Co₂YZn (R3m), (112̄0) surface, t_film = 4.0 Å by HISS => theoretical band gap 0.00 eV
TaNbW4 (P-3m1) by MACE-MPA-0 (machine-learned potential) => bulk modulus 325 GPa
BiNa₃ (P3̄c1), Si_Bi center, 1/6 substitution by SCAN+rVV10 => theoretical gap between filled and empty levels 0.000 eV
ZnIn2SnSb4 (I-42m) by DFT (r2SCAN) (remark: doubtful: the gap is so narrow that the bands may be crossed or inverted) => theoretical smallest direct gap 0.033 eV
Cu₄ScY₅ (P4/mmm) by PET-OMat-S (machine-learned potential) => formation energy -0.18 eV/atom
AuCu₄Zr (F4̄3m), neutral Cu_Au center, 24-atom supercell, referenced to the pure elements by hybrid DFT (HSE06) (remark: doubtful: it includes the strain energy of another functional's geometry) => formation energy 0.98 eV
half-Heusler HfPbPt (F4̄3m) by hybrid DFT (HSE06) => theoretical band gap 1.02 eV
HfO₈SiTi₂ (Cmm2), vanadium incorporated on the Ti sublattice (site 2 of 2), 1/4 substitution by r2SCAN+rVV10 => substitution energy 2.21 eV
Al₅Mo (P6₃22), W_Al center (site 3 of 3), 1/30 substitution by r2SCAN+SOC (remark: doubtful: it includes the strain energy of another functional's geometry) => substitution energy 1.34 eV
Al₂HfPd₃ (P3̄m1), (101̄0) surface, t_film = 11.5 Å by DFT (r2SCAN) => work function 3.72 eV
BaCu3O4 (Cmmm) by DFT (r2SCAN) => volume 14.9 Å³/atom [measured: volume = 14.80 Å³/atom (diffraction)]
AlNi₂Pt₆, (001) surface slab, about 8 Å thick, orientation given in the ordered crystal's axes, with palladium in place of the outermost platinum by rMS-RPBEl (remark: doubtful) => work function 4.41 eV